crystal & space group & system & method & remark & result & expt. \\
\hline
GeSiO4 & P2 & - & DFT (PBE) & - & effective mass of electrons 0.50 m₀ & - \\
Ti$_{3}$Zr$_{3}$Hf$_{2}$Si$_{8}$ & Pmm2, orthorhombic & at 12 GPa & r2SCAN meta-GGA & - & longest Hf–X distance (X = first-shell neighbor) 2.976 Å; ΔV/V$_{0}$ -9.649 % & - \\
δ-TaN & - & - & DFT-LDA & - & atomic volume 10.3 Å3/atom & TaN (P6/mmm): volume 11.31 Å³/atom (diffraction) \\
Al$_{6}$NbTi & C2/m, monoclinic & - & PET-OMat-S (machine-learned potential) & - & atomic volume 15.9 Å3/atom & - \\
GaSb & Pa$\bar{3}$, cubic & at 2 GPa & PBE+D3 & doubtful: it includes the strain energy of another functional's geometry & enthalpy relative to the wurtzite phase 43.83 meV/atom & - \\
ZnHg$_{2}$MgSe$_{4}$ & Pmm2, orthorhombic & - & DFT (PBEsol) & - & D$_{calc}$ 6.310 g cm⁻³; mean nearest-neighbour (NN) spacing 2.561 Å; unit cell dimension a 4.205 Å; lattice parameter b 4.217 Å; unit cell dimension c 11.97 Å; avg. NN distance at the Se site (4 neighbors) 2.585 Å & - \\
AlGa$_{2}$N$_{3}$ & Cm, monoclinic & - & DFT (PBE) & - & unit cell dimension a 11.73 Å; lattice parameter b 3.187 Å; unit cell dimension c 7.566 Å; D$_{calc}$ 5.068 g cm⁻³; mean nearest-neighbour (NN) spacing 1.931 Å; lattice angle β of the conventional cell 105.1 ° & - \\
AlIn$_{3}$O$_{6}$ & Cm, monoclinic & - & DFT (PBEsol) & doubtful & harmonic average of the effective mass of holes over crystal directions 1.999 m₀ & - \\